- ScCu6Si2 (P4/mmm, tetragonal): r2SCAN meta-GGA average volume per atom 13.2 A^3/atom
- Cu2ZnGeTe2S2 (C2, monoclinic): r2SCAN+rVV10 average volume per atom 22.2 A^3/atom
- graphitic C3N4 (P-6m2, hexagonal), no spin: r2SCAN meta-GGA average volume per atom 9.1 A^3/atom
- SrZrP2 (R-3m, rhombohedral): r2SCAN meta-GGA average volume per atom 23.1 A^3/atom
- Y5ZrN4 (C2/m, monoclinic): r2SCAN meta-GGA average volume per atom 17.4 A^3/atom
- CeCrSbO6 (P-31c, trigonal): r2SCAN+U average volume per atom 12.5 A^3/atom
- Ti5Ta2Nb5 (C2/m, monoclinic): r2SCAN meta-GGA average volume per atom 17.7 A^3/atom
- K2SnSe3 (P-1): HSE06 hybrid DFT average volume per atom 34.9 A^3/atom
- Pr2NiZn (P21/m, monoclinic): r2SCAN meta-GGA average volume per atom 24.3 A^3/atom
- CuInTe2 (I-42d), no spin: r2SCAN+rVV10 average volume per atom 29.8 A^3/atom [measured: CuInTe2 (I-42d): volume = 29.33 Å³/atom (diffraction)]
- BaPdF4 (I4/mcm, tetragonal): HSE06 hybrid DFT average volume per atom 17.5 A^3/atom
- Au2SnSe3 (Cc): r2SCAN+rVV10 average volume per atom 26.0 A^3/atom
- YIn(AsO4)2 (I-4m2): B3LYP average volume per atom 13.0 A^3/atom
- quaternary Heusler MnCoNiSn (F-43m, cubic): r2SCAN meta-GGA average volume per atom 13.8 A^3/atom
- CaSnO2 (Pmmn): r2SCAN+rVV10 average volume per atom 18.1 A^3/atom
- Mo15Se19 (R-3c): r2SCAN meta-GGA average volume per atom 23.4 A^3/atom [measured: volume = 22.53 Å³/atom (diffraction)]